Computed values

SnSi2C3 (space group P3m1, no. 156), -2% isotropic strain within the (0001) plane; DFT (PBEsol); calculated band gap: 0.15 eV
Zn3Bi2S2Cl8 (space group C2/m, no. 12); HSE06@PBE (remark: doubtful: the step to a band edge, which was taken from another method's bands, may not hold here); calculated band gap: 3.69 eV
TiPtS4 (space group P2/m, no. 10); HSE06 hybrid DFT; calculated band gap: 0.88 eV
AlIn3SbP3 (space group R3m); PBE0@PBE; calculated band gap: 1.55 eV
SnPtSe4 (space group P3m1, no. 156); PBE+rVV10L; calculated band gap: 0.00 eV
In6PAs5 (space group Pm); DFT (PBEsol); calculated band gap: 0.00 eV
cesium hexafluorotitanate (space group P-3m1, no. 164), -0.75% isotropic strain within the (0001) plane; r²SCAN+rVV10; calculated band gap: 5.50 eV
HfSi3O8 (space group P2/m, no. 10); DFT (PBE); calculated band gap: 1.77 eV
zinc metastannate (space group R32, no. 155), at 15 GPa; PBE0@PBE; calculated band gap: 4.19 eV; vs measured: ZnSnO3 (R-3) at ambient pressure: band gap = 3.7 eV (powder, optical absorption)
zinc oxide; HSE06@PBE; calculated band gap: 2.51 eV; vs measured: band gap = 3.2 eV (wurtzite)
Cd3ZnCl8, sheet; HSE06@PBE; calculated band gap: 5.64 eV
CdSSe4 (space group Pmn21, no. 31), uniaxial strain ε = -1.6% along [100]; HSE06@PBE; calculated band gap: 1.30 eV
BaGaGeH (space group P3m1, no. 156); HSE06+D3(BJ); calculated band gap: 0.71 eV
ordered W0.5Mo0.5Se2 (space group P-3m1, no. 164); HSE06@PBE; calculated band gap: 1.30 eV; vs measured: W0.5Mo0.5Se2 (monolayer, P63/mmc): optical gap = 1.57 eV (monolayer, 300 K, photoluminescence)
orthorhombic silicon diselenide; GW (G₀W₀@PBE); calculated band gap: 2.86 eV; vs measured: SiSe2 (phase not stated): band gap = 2.4 eV
ordered Ta0.5Nb0.5C (space group R-3m, no. 166), uniaxial strain ε = +1.5% along [0001]; r2SCAN meta-GGA; calculated band gap: 0.00 eV
BaPbSr2Hf4O12 (space group I4/mmm, no. 139), +0.5% isotropic strain within the (001) plane; PBE0@PBE; calculated band gap: 5.77 eV
otavite (cadmium carbonate) (space group R-3c, no. 167); DFT (PBE); calculated band gap: 2.60 eV
Fe6AuSn4 (space group R-3m, no. 166); WC; calculated band gap: 0.00 eV
ordered Ge0.5Si0.5O2 (space group F-43m, no. 216); HSE06 hybrid DFT; calculated band gap: 6.23 eV
YbMg2SbBi (space group P3m1, no. 156), uniaxial strain ε = -2.25% along [0001]; HSE06 hybrid DFT (remark: 4f levels left out); calculated band gap: 0.97 eV
K2LiInCl6 (space group P4/mmm, no. 123); HSE06@PBE; calculated band gap: 2.65 eV
CdIn2Se2Te2 (space group C2, no. 5), uniaxial strain ε = -1.5% along [100]; HSE06 hybrid DFT; calculated band gap: 1.19 eV
MoSeTe, 2D sheet; GLLB-SC; calculated band gap: 1.66 eV